FeCoZn (I4mm) was studied in DFT (PBEsol), where its elastic constant C12 equals 138.1 GPa, its elastic constant C13 equals 158.7 GPa, its elastic constant C33 equals 192.4 GPa, its elastic constant C44 equals 130.0 GPa, its largest spin moment on one atom equals 2.412 μB and its Poisson's ratio (Hill average) equals 0.334.

Within HSE06 hybrid DFT, manganese(II) aluminate spinel (remark: not the ground state; doubtful: two programs disagree under PBEsol) is found to have an elastic constant C12 of 166.5 GPa, a Poisson's ratio (Hill average) of 0.314 and a longitudinal speed of sound in a polycrystal of 8.715 km/s. Measurements on it find a C12 of 164.8 GPa (single crystal, Brillouin scattering).

MnNi$_2$Cu (I4/mmm) was studied in DFT (PBEsol), where its elastic constant C12 equals 143.1 GPa, its elastic constant C13 equals 164.0 GPa, its elastic constant C33 equals 238.6 GPa, its elastic constant C44 equals 137.2 GPa, its largest spin moment on one atom equals 3.049 μB and its Poisson's ratio (Hill average) equals 0.303.

Pd$_2$NiAu (P4/mmm) was studied in DFT (PBEsol), where its elastic constant C12 equals 140.4 GPa, its elastic constant C13 equals 180.1 GPa, its elastic constant C33 equals 225.4 GPa, its elastic constant C44 equals 91.56 GPa, its largest spin moment on one atom equals 0.860 μB and its Poisson's ratio (Hill average) equals 0.365.

Within DFT (PBEsol), HfNbMnCo (F$\bar{4}$3m) is found to have an elastic constant C12 of 140.5 GPa, an elastic constant C44 of 58.02 GPa, a largest spin moment on one atom of 0.922 μB, a Poisson's ratio (Hill average) of 0.345, a longitudinal speed of sound in a polycrystal of 5.149 km/s and a transverse speed of sound in a polycrystal of 2.504 km/s.

Within DFT (PBEsol), Co$_2$NiCu (P3m1) is found to have an elastic constant C12 of 167.3 GPa, an elastic constant C13 of 119.3 GPa, an elastic constant C33 of 395.2 GPa, an elastic constant C44 of 74.92 GPa, a largest spin moment on one atom of 1.671 μB and a Poisson's ratio (Hill average) of 0.307.

Within DFT (PBEsol), FePtPdNi (R3m) is found to have an elastic constant C12 of 157.1 GPa, an elastic constant C13 of 136.4 GPa, an elastic constant C33 of 390.0 GPa, an elastic constant C44 of 78.89 GPa, a largest spin moment on one atom of 2.920 μB and a Poisson's ratio (Hill average) of 0.314.

FeRh$_2$Co (I$\bar{4}$m2) was studied in DFT (PBEsol), where its elastic constant C12 equals 190.9 GPa, its elastic constant C13 equals 163.0 GPa, its elastic constant C33 equals 341.8 GPa, its elastic constant C44 equals 152.1 GPa, its largest spin moment on one atom equals 2.589 μB and its Poisson's ratio (Hill average) equals 0.280.

AuCrTe2 (R-3m) was studied in DFT (PBEsol), where its elastic constant C12 equals 24.18 GPa, its elastic constant C13 equals 48.44 GPa, its elastic constant C33 equals 217.9 GPa, its elastic constant C44 equals 6.48 GPa, its largest spin moment on one atom equals 2.988 μB and its Poisson's ratio (Hill average) equals 0.367.

Ti$_2$WSi$_2$ (P4/mbm) was studied in DFT (PBEsol) (remark: doubtful), where its elastic constant C12 equals 141.3 GPa.

Within DFT (PBEsol), Cr3Fe (R-3m) is found to have an elastic constant C12 of 177.3 GPa, an elastic constant C13 of 183.7 GPa, an elastic constant C33 of 461.9 GPa, an elastic constant C44 of 123.4 GPa, a largest spin moment on one atom of 1.592 μB and a Poisson's ratio (Hill average) of 0.298.

TiCoNiGa (F$\bar{4}$3m) was studied in DFT (PBEsol), where its elastic constant C12 equals 182.5 GPa, its elastic constant C44 equals 109.7 GPa, its largest spin moment on one atom equals 0.144 μB and its Poisson's ratio (Hill average) equals 0.371.

FeRhNi2 (I4/mmm) was studied in r2SCAN meta-GGA, where its elastic constant C12 equals 205.1 GPa, its elastic constant C13 equals 166.2 GPa, its elastic constant C33 equals 322.1 GPa, its elastic constant C44 equals 130.6 GPa, its largest spin moment on one atom equals 3.240 μB and its Poisson's ratio (Hill average) equals 0.307.

Within DFT (PBEsol), CrZrCN (R3m) (remark: not the ground state) is found to have an elastic constant C12 of 135.9 GPa, an elastic constant C13 of 135.2 GPa, an elastic constant C33 of 413.6 GPa, an elastic constant C44 of 174.4 GPa, a largest spin moment on one atom of 1.962 μB and a Poisson's ratio (Hill average) of 0.223.

MnPtCuAl (F-43m) was studied in r2SCAN meta-GGA, where its elastic constant C12 equals 154.1 GPa, its elastic constant C44 equals 97.69 GPa, its largest spin moment on one atom equals 3.969 μB and its Poisson's ratio (Hill average) equals 0.382.

CoPt$_2$Cu (R$\bar{3}$m) was studied in DFT (PBEsol), where its elastic constant C12 equals 166.9 GPa, its elastic constant C13 equals 151.4 GPa, its elastic constant C33 equals 391.2 GPa, its elastic constant C44 equals 80.85 GPa, its largest spin moment on one atom equals 1.903 μB and its Poisson's ratio (Hill average) equals 0.316.

Within DFT (PBEsol), MgSc$_2$Mn (P4/mmm) is found to have an elastic constant C12 of 50.34 GPa, an elastic constant C13 of 45.46 GPa, an elastic constant C33 of 77.42 GPa, an elastic constant C44 of 45.51 GPa, a largest spin moment on one atom of 1.157 μB and a Poisson's ratio (Hill average) of 0.281.

VCrFeSi (F$\bar{4}$3m) was studied in r2SCAN meta-GGA (remark: doubtful), where its elastic constant C12 equals 170.6 GPa, its elastic constant C44 equals 151.6 GPa, its largest spin moment on one atom equals 1.171 μB, its Poisson's ratio (Hill average) equals 0.270, its longitudinal speed of sound in a polycrystal equals 7.774 km/s and its transverse speed of sound in a polycrystal equals 4.362 km/s.

ScHfRhCo (F-43m) was studied in DFT (PBEsol), where its elastic constant C12 equals 138.3 GPa, its elastic constant C44 equals 60.27 GPa, its largest spin moment on one atom equals 0.554 μB, its Poisson's ratio (Hill average) equals 0.369, its longitudinal speed of sound in a polycrystal equals 4.646 km/s and its transverse speed of sound in a polycrystal equals 2.118 km/s.

RuRh2Co (P4/mmm) was studied in DFT (PBEsol), where its elastic constant C12 equals 107.4 GPa, its elastic constant C13 equals 200.6 GPa, its elastic constant C33 equals 420.4 GPa, its elastic constant C44 equals 210.7 GPa, its largest spin moment on one atom equals 1.663 μB and its Poisson's ratio (Hill average) equals 0.247.

Within DFT (PBEsol), MnFeGa (I4mm) is found to have an elastic constant C12 of 75.70 GPa, an elastic constant C13 of 147.9 GPa, an elastic constant C33 of 240.6 GPa, an elastic constant C44 of 145.7 GPa, a largest spin moment on one atom of 0.767 μB and a Poisson's ratio (Hill average) of 0.249.

TiAu2Cu (P4/mmm) was studied in DFT (PBEsol), where its elastic constant C12 equals 144.7 GPa, its elastic constant C13 equals 164.2 GPa, its elastic constant C33 equals 179.8 GPa, its elastic constant C44 equals 93.69 GPa, its largest spin moment on one atom equals 0.505 μB and its Poisson's ratio (Hill average) equals 0.401.

LaFe (R$\bar{3}$m) was studied in DFT (PBEsol), where its elastic constant C12 equals 54.30 GPa, its elastic constant C13 equals 11.19 GPa, its elastic constant C33 equals 18.84 GPa, its elastic constant C44 equals 2.42 GPa, its largest spin moment on one atom equals 1.174 μB and its Poisson's ratio (Hill average) equals 0.362.

Mn$_2$AlSi (P4/mmm) was studied in DFT (PBEsol), where its elastic constant C12 equals 157.8 GPa, its elastic constant C13 equals 178.2 GPa, its elastic constant C33 equals 238.7 GPa, its elastic constant C44 equals 120.0 GPa, its largest spin moment on one atom equals 1.255 μB and its Poisson's ratio (Hill average) equals 0.324.